Ni2CuSn (P63/mmc)
functional: LDA
DOS within ~0.2 eV of E_F: 0.601 states/eV per atom

Hf2Nb2N3 (Imm2), on the lattice of Hf2W2N3
functional: OFR2
DOS within ~0.2 eV of E_F: 0.385 states/eV per atom

Ti2Al (I4/mcm)
functional: rev-vdW-DF2
DOS within ~0.2 eV of E_F: 1.230 states/eV per atom

ZrCu2Zn (Fm-3m)
functional: r2SCAN
DOS within ~0.2 eV of E_F: 0.324 states/eV per atom
mean Fermi speed: 5.898 10⁵ m/s
direction-averaged ω_p: 4.425 eV
directionally averaged resistivity–mean free path product: 15.37 10⁻¹⁶ Ω m²

Ti5MoCo4 (P4/mmm), -0.75% biaxial strain in the (110) plane
functional: PBEsol
DOS within ~0.2 eV of E_F: 0.983 states/eV per atom
E(ε) − E(0): 1.073 meV atom⁻¹
average of the two in-plane principal stresses (tension taken as positive): -2.021 GPa

Ni3InN (Pm-3m)
functional: PBEsol
DOS within ~0.2 eV of E_F: 0.396 states/eV per atom

SrSi (strontium monosilicide) (R-3m), on the lattice of SrAl
functional: PBEsol
DOS within ~0.2 eV of E_F: 0.641 states/eV per atom
mean Fermi speed: 5.109 10⁵ m/s
direction-averaged ω_p: 4.445 eV
bare in-plane plasma frequency ω_p,ab: 5.279 eV
directionally averaged resistivity–mean free path product: 15.69 10⁻¹⁶ Ω m²
(ρλ)_ab: 11.46 10⁻¹⁶ Ω m²

MgZrPdAg (F-43m)
functional: TPSS
DOS within ~0.2 eV of E_F: 0.795 states/eV per atom
mean Fermi speed: 3.916 10⁵ m/s

MoCu2Ni (P4/mmm), on the lattice of MoRu2Ni
functional: HSE06
DOS within ~0.2 eV of E_F: 0.201 states/eV per atom
spin polarization ratio near the Fermi energy: -23.05 %
maximum site-projected spin moment: 1.976 μ_B

TiTaWAl (Pmmm)
functional: rMS-RPBEl
DOS within ~0.2 eV of E_F: 0.826 states/eV per atom
mean Fermi speed: 3.288 10⁵ m/s

In4GeS3 (I4/mmm), +2% uniaxial strain along [100], other dimensions held
functional: LDA
DOS within ~0.2 eV of E_F: 0.258 states/eV per atom

FePt2Cd (P4/mmm)
functional: LDA (VWN)
DOS within ~0.2 eV of E_F: 0.647 states/eV per atom
mean Fermi speed: 4.424 10⁵ m/s
spin polarization ratio near the Fermi energy: -57.82 %
maximum site-projected spin moment: 2.987 μ_B

VIr (Pmma)
functional: vdW-DF3-opt1
DOS within ~0.2 eV of E_F: 1.347 states/eV per atom
mean Fermi speed: 2.880 10⁵ m/s

Ta3MoSi2 (Cmmm)
functional: LDA
DOS within ~0.2 eV of E_F: 0.629 states/eV per atom

B2 YCd (Pm-3m)
functional: HSE06
DOS within ~0.2 eV of E_F: 0.677 states/eV per atom
mean Fermi speed: 5.474 10⁵ m/s

Co4N (Pm-3m), -3% biaxial strain in the (111) plane
functional: r²SCAN+rVV10
DOS within ~0.2 eV of E_F: 0.763 states/eV per atom
spin polarization ratio near the Fermi energy: -73.21 %
maximum site-projected spin moment: 2.100 μ_B
E(ε) − E(0): 16.82 meV atom⁻¹
average of the two in-plane principal stresses (tension taken as positive): -11.05 GPa
observed: Co4N (Pm-3m): ordered moment = 1.43 μB (film, for Co, 300 K, XMCD)

WTiCN (R3m), at 7.5 GPa
functional: rSCAN
DOS within ~0.2 eV of E_F: 0.314 states/eV per atom
mean Fermi speed: 6.614 10⁵ m/s

CuNb2Sb3 (P-4m2)
functional: MN12-L
DOS within ~0.2 eV of E_F: 0.558 states/eV per atom

Y3AgZn2 (P-3m1)
functional: HSE12s
DOS within ~0.2 eV of E_F: 0.694 states/eV per atom

RuB2 (Pmmn)
functional: PBEsol
DOS within ~0.2 eV of E_F: 0.216 states/eV per atom
direction-averaged ω_p: 3.615 eV
directionally averaged resistivity–mean free path product: 18.95 10⁻¹⁶ Ω m²

HfVAl (P4/nmm)
functional: PBEsol
DOS within ~0.2 eV of E_F: 0.882 states/eV per atom
direction-averaged ω_p: 4.276 eV
bare in-plane plasma frequency ω_p,ab: 4.593 eV
free-carrier plasma energy in the c direction: 3.558 eV
directionally averaged resistivity–mean free path product: 10.43 10⁻¹⁶ Ω m²
(ρλ)_ab: 8.838 10⁻¹⁶ Ω m²

TiNi (nitinol) (Pnma)
functional: HSE06
remark: doubtful: the average over energy may be far from the value at the Fermi level itself, and can even change the other way
DOS within ~0.2 eV of E_F: 0.274 states/eV per atom

W2CSi (Pmm2)
functional: HSE06
DOS within ~0.2 eV of E_F: 0.317 states/eV per atom
mean Fermi speed: 5.003 10⁵ m/s
polycrystalline shear modulus in the Voigt-Reuss-Hill approximation: 119.8 GPa
aggregate Young's modulus Y (VRH): 313.7 GPa
Voigt-Reuss-Hill Poisson ratio ν_VRH: 0.309
polycrystalline longitudinal sound velocity: 5.766 km s⁻¹

D019 WIr3
functional: HISS
remark: doubtful
DOS within ~0.2 eV of E_F: 0.340 states/eV per atom